Computed values

According to PBE, In₂BPSb₂ (space group P3m1, trigonal) has a single-crystal elastic constant C33 of 113.8 GPa, a single-crystal elastic constant C44 of 25.24 GPa, an isotropic Poisson ratio (VRH) of 0.301, an empirical-model Hv of 3.687 GPa, a longitudinal wave speed cL in a polycrystal of 4.014 km s⁻¹ and a polycrystalline shear wave velocity of 2.144 km s⁻¹. According to PBEsol, the potassium thallium bromide KTlBr₂ (space group P-3m1, trigonal) has a single-crystal elastic constant C33 of 31.06 GPa, a single-crystal elastic constant C44 of 11.94 GPa, an isotropic Poisson ratio (VRH) of 0.327, a longitudinal wave speed cL in a polycrystal of 2.393 km s⁻¹, a polycrystalline shear wave velocity of 1.214 km s⁻¹ and a Debye temperature ΘD from the average sound velocity of 123.4 K. According to LDA, 6H-ZnS (initially P63mc, polymorph 1) has a single-crystal elastic constant C33 of 151.6 GPa and a single-crystal elastic constant C44 of 30.13 GPa. According to LDA, the potassium tantalum niobium oxide K₂TaNbO₆ (space group P4/mmm, tetragonal) has a single-crystal elastic constant C33 of 470.6 GPa, a single-crystal elastic constant C44 of 97.88 GPa, an isotropic Poisson ratio (VRH) of 0.246, a longitudinal wave speed cL in a polycrystal of 8.006 km s⁻¹, a polycrystalline shear wave velocity of 4.647 km s⁻¹ and a Debye temperature ΘD from the average sound velocity of 663.0 K. According to PBEsol, Mg2SSe (space group P-4m2) has a single-crystal elastic constant C33 of 63.75 GPa, a single-crystal elastic constant C44 of 24.34 GPa, an isotropic Poisson ratio (VRH) of 0.359, a longitudinal wave speed cL in a polycrystal of 5.231 km s⁻¹, a polycrystalline shear wave velocity of 2.450 km s⁻¹ and a Debye temperature ΘD from the average sound velocity of 283.5 K. According to PBEsol, Pb₂SeTe (space group R-3m, rhombohedral) (same cell size and shape as Sn₂SeTe) has a single-crystal elastic constant C33 of 86.28 GPa, a single-crystal elastic constant C44 of 62.16 GPa, an isotropic Poisson ratio (VRH) of 0.291, a longitudinal wave speed cL in a polycrystal of 3.518 km s⁻¹, a polycrystalline shear wave velocity of 1.910 km s⁻¹ and a Debye temperature ΘD from the average sound velocity of 207.5 K. According to AM05, the calcium copper sulfide CaCu₂S₂ (space group I4/mmm, tetragonal) has a single-crystal elastic constant C33 of 159.3 GPa, a single-crystal elastic constant C44 of 4.75 GPa and an isotropic Poisson ratio (VRH) of 0.390. At the LDA level, h-BN (space group P63/mmc) shows a single-crystal elastic constant C33 of 47.21 GPa, a single-crystal elastic constant C44 of 7.48 GPa and an isotropic Poisson ratio (VRH) of 0.232. Measurements on it find a C33 of 18.7 GPa (hexagonal, pyrolytic), a C44 of 7.7 GPa (hexagonal layered, inelastic x-ray scattering) and a Poisson's ratio of 0.2 (hexagonal (h-BN)). According to BLYP, hexagonal ZnTe (space group P6₃mc, hexagonal) has a single-crystal elastic constant C33 of 73.75 GPa, a single-crystal elastic constant C44 of 14.31 GPa, an isotropic Poisson ratio (VRH) of 0.291, a longitudinal wave speed cL in a polycrystal of 3.536 km s⁻¹, a polycrystalline shear wave velocity of 1.918 km s⁻¹ and a Debye temperature ΘD from the average sound velocity of 200.7 K. In experiments on ZnTe (F-43m), the Poisson's ratio is 0.3 (isotropic average of measured elastic constants) and the longitudinal speed of sound is 3.8 km/s (298 K). In experiments on ZnTe (zincblende, F-43m), the Debye temperature is 223 K (from elastic constants, low-temperature limit). According to PBE, MgSiN₂ (space group P3m1, trigonal) has a single-crystal elastic constant C33 of 313.4 GPa, a single-crystal elastic constant C44 of 59.82 GPa, an isotropic Poisson ratio (VRH) of 0.268, a longitudinal wave speed cL in a polycrystal of 9.281 km s⁻¹, a polycrystalline shear wave velocity of 5.223 km s⁻¹ and a Debye temperature ΘD from the average sound velocity of 775.9 K. Measurements on MgSiN2 (Pna21) find a Poisson's ratio of 0.246 (powder), a longitudinal speed of sound of 10.33 km/s (polycrystal), a transverse speed of sound of 5.99 km/s (polycrystal) and a Debye temperature of 900 K (polycrystal, from elastic constants). According to PBE, the lithium fluoride Li₂F (space group P-3m1, trigonal) has a single-crystal elastic constant C33 of 92.63 GPa, a single-crystal elastic constant C44 of 4.36 GPa and an isotropic Poisson ratio (VRH) of 0.294. According to optB88-vdW, rutile HfO₂ has a single-crystal elastic constant C33 of 477.1 GPa, a single-crystal elastic constant C44 of 103.4 GPa and an isotropic Poisson ratio (VRH) of 0.289. In experiments on HfO2 (phase not stated), the Poisson's ratio is 0.25 (bulk value). According to rev-vdW-DF2, Ga₂TeSe (space group P3m1, trigonal) has a single-crystal elastic constant C33 of 30.55 GPa, a single-crystal elastic constant C44 of 10.23 GPa and an isotropic Poisson ratio (VRH) of 0.235. According to PBEsol, ilmenite-type MgSiO₃ has a single-crystal elastic constant C33 of 348.0 GPa and a single-crystal elastic constant C44 of 100.7 GPa. Experimentally, it has a C33 of 382 GPa (ilmenite structure, 298 K) and a C44 of 106 GPa (ilmenite structure, 298 K). At the PBEsol level, B5AlN6 (space group P3m1) shows a single-crystal elastic constant C33 of 919.3 GPa, a single-crystal elastic constant C44 of 185.3 GPa, an isotropic Poisson ratio (VRH) of 0.188, an empirical-model Hv of 39.41 GPa, a longitudinal wave speed cL in a polycrystal of 14.01 km s⁻¹ and a polycrystalline shear wave velocity of 8.684 km s⁻¹. At the PBE level, K2NiF4-type ZrBa₂O₄ shows a single-crystal elastic constant C33 of 181.4 GPa and a single-crystal elastic constant C44 of 45.69 GPa.